Computed values

Calculations on NaSrCu2P2 (space group P63/mmc) with r2SCAN yield a volume per atom of 20 A^3/atom.

With r2SCAN+U, we obtain for NaMnO2 (space group I-42d) a volume per atom of 12 A^3/atom. In the lab, NaMnO2 (C2/m) shows a volume of 10.70 Å³/atom (diffraction).

Calculations on RbCoS2 (space group R-3m) with r2SCAN yield a volume per atom of 19 A^3/atom.

With r2SCAN+rVV10, we obtain for cobaltous iodide (CoI2) (space group R-3m) a volume per atom of 31 A^3/atom.

With r2SCAN+U, we obtain for CoMo4O6(OH)2 (space group C2) a net magnetization of 0.0 μB/atom.

With r2SCANh, we obtain for Rb4BiO3I (space group P3m1) a net magnetization of 0.0 μB/atom.

Calculations on Cs2Li3CrTe4 (space group Ibam) with r2SCAN yield a max. atomic moment of 3.36 μB, a μ_0M_s of 0.11 T, an abs((N_↑ − N_↓)/(N_↑ + N_↓)) at E_F of 97 % and a FM stabilisation energy against the most favourable competing order of 6 meV per magnetic atom.

With r2SCAN, we obtain for Bi2Al2Cr2O9 (space group Pbam) a calculated minimum direct band gap of 1.24 eV.

With r2SCAN, we obtain for Ni5Ga3Sn2 (space group Cmcm) a calculated band gap of 0.0 eV.

With r2SCAN+rVV10 with independent particles and G0W0's gap, at long wavelengths, we obtain for SnTa2O6 (space group C2/c) (gap: G0W0, wavelength: 589, thickness: 500) a long-wavelength refractive index (IPA) of 2.24 and an independent-particle birefringence Δn in the long-wavelength limit of 0.135. Experiment gives it a refractive index of 2.499 (at 589 nm, greatest principal value).

Calculations on beta-tetraphosphorus pentasulfide with r2SCAN+D4 yield a D_calc of 2.26 g/cm³ and a formation energy with respect to competing phases of 19 meV per atom. As measured, P4S5 (P21/m) has a density of 2.26 g/cm³ (β, single crystal, X-ray density, X-ray diffraction).

Calculations on FeSn2S5 (space group C222_1) with r2SCAN yield a volume per atom of 25 A^3/atom.

With r2SCAN, we obtain for nickel diphosphide (NiP2) (space group Pnnm) a net magnetization of 0.0 μB/atom.

With r2SCAN, we obtain for Ti2ReFe (space group Fm-3m) a heat of formation of -0.3 eV/atom.

Calculations on Pd4Te3 (space group R-3m) with r2SCAN+rVV10 yield a calculated band gap of 0.0 eV.

Calculations on KBaNbO4 (space group P-1) with r2SCAN yield a heat of formation of -2.9 eV/atom.